Experiment gives NbBr5 (phase not stated) a formation enthalpy of -134.6 kcal/mol. r2SCAN+D4 predicts that NbBr5 (C2/m) has an enthalpy of formation of -1.0 eV/atom.
r2SCAN meta-GGA predicts that Pt2Zn (I4/mmm) has an electrical resistivity of a square nanowire 8 nm wide at 300 K (r2SCAN) of 8.8 μΩ·cm.
r2SCAN+rVV10 predicts that Rb2LiAlCl6 (Fm-3m) has an enthalpy of formation of -2.1 eV/atom.
Experiment gives Ag2Nb4O11 (R3c) a band gap of 3.1 eV. HSE06 hybrid DFT gives Ag2Nb4O11 (Cmm2) a computed VBM–CBM gap of 3.2 eV.
HSE06 hybrid DFT predicts that NiPt3S4 (Cmmm) has a computed VBM–CBM gap of 1.4 eV.
r2SCAN meta-GGA gives MoRuZn (I4mm) an atomic volume of 14 Å³ per atom.
HSE06 hybrid DFT predicts that SrAcO2I (Cmcm) has a net magnetization of 0.0 μB/atom.
r2SCAN+rVV10 with independent particles and HSE06's gap, at long wavelengths gives ScIn2Cl4F (P4/mmm) an independent-particle birefringence Δn in the long-wavelength limit of 0.016 and a zero-frequency IPA refractive index n(0) of 2.05.
r2SCAN meta-GGA gives BiSn2Te2 (R-3m) a crystal density of 7.34 g/cc, a formation energy with respect to competing phases of 191 meV per atom, an atomization energy per atom of 2.69 eV/atom and a density of states at the Fermi level of 0.63 per eV per atom.
r2SCAN meta-GGA gives W3OsB2 (Fmm2) an atomic volume of 12 Å³ per atom.
r2SCAN+rVV10 gives Ge2Se3 (Cmc21) a net magnetization of 0.0 μB/atom.
r2SCAN meta-GGA gives CaAgP (P-62m) a crystal density of 4.98 g/cc, a formation energy with respect to competing phases of -21 meV per atom, an atomization energy per atom of 3.66 eV/atom and a density of states at the Fermi level of 0.00 per eV per atom.